In3Al2NAs4 (space group R3m) by PBEsol (remark: without LO-TO splitting) => top optical phonon 501 cm⁻¹
hcp indium (space group P63/mmc), (0001) face, 7.9 Å thin film by LDA (remark: doubtful: it includes the strain energy of another functional's geometry) => surface energy 0.48 J/m² [lab value: In (phase not stated): mean surface energy = 0.674 J/m² (high temperature, printed temperature unit doubtful)]
MgCdZnTe3 (space group P63mc), (10-10) face, 7.7 Å thin film by PBEsol => surface energy 0.26 J/m²
hawleyite (cadmium sulfide) by B3LYP => computed band gap 2.55 eV [lab value: band gap = 2.4 eV (zincblende, 300 K, direct)]
Fe3CoPtNi (space group P3m1) by EAM (force field) (remark: without LO-TO splitting) => top optical phonon 296 cm⁻¹
VMn7C2 (space group P4/mmm) by MACE-MPA-0 (machine-learned potential) => shear modulus (Hill average) 86.17 GPa, Young's modulus (Hill average) 218.1 GPa, elastic constant C11 262.1 GPa, elastic constant C12 122.8 GPa, elastic constant C13 71.83 GPa, elastic constant C33 337.4 GPa
SnHf2SiO8 (space group Immm), neutral O vacancy (next to 2 Hf and 1 Sn), 36-atom cell by PBEsol => computed widest gap near the Fermi level 1.847 eV, computed gap between filled and empty levels 1.847 eV
Sc3AlGa2N6 (space group C2/m) by PBEsol (remark: doubtful: it includes the strain energy of another functional's geometry) => energy of formation -1.27 eV per atom
Au3CuIn2, thin film exposing the (110) face, with a thickness of about 8 Å by r²SCAN+SOC => density of states within about 0.2 eV of the Fermi level 0.383 states/eV per atom
rock-salt calcium telluride by r²SCAN+D3(BJ)-ATM => computed widest gap near the Fermi level 1.911 eV, computed gap between filled and empty levels 1.911 eV [lab value: optical gap = 4.1 eV]
Mg2ZnCl6, free-standing 2D crystal by GLLB-SC => computed widest gap near the Fermi level 7.476 eV, computed gap between filled and empty levels 7.476 eV
RbThCuS3 (space group Cmcm), neutral H interstitial, 36-atom cell by HSE03 (remark: doubtful) => computed widest gap near the Fermi level 1.370 eV
Mn2B (dimanganese boride) (space group I4/mcm), (101) face, 8.0 Å thin film by PBE (remark: doubtful) => work function 4.53 eV
HfSnS2Se2 (space group P2/m) by r²SCAN+rVV10 (remark: doubtful) => density of states within about 0.2 eV of the Fermi level 0.081 states/eV per atom
K3SO2 (space group P3) by LDA => energy of formation -1.39 eV per atom
Pt3In5Ga (space group I-4m2), (100) surface, 6.8 Å film by AM05 => density of states within about 0.2 eV of the Fermi level 0.463 states/eV per atom